cubic potassium hexafluorosilicate (Fm-3m), (110) face, 11.5-Å-thick slab / PBE0@PBE / calculated band gap 9.8 eV; vs measured: bulk K2SiF6 (Fm-3m): optical gap 9.6 eV (powder, 7.3 K, exciton peak in synchrotron VUV luminescence excitation spectrum)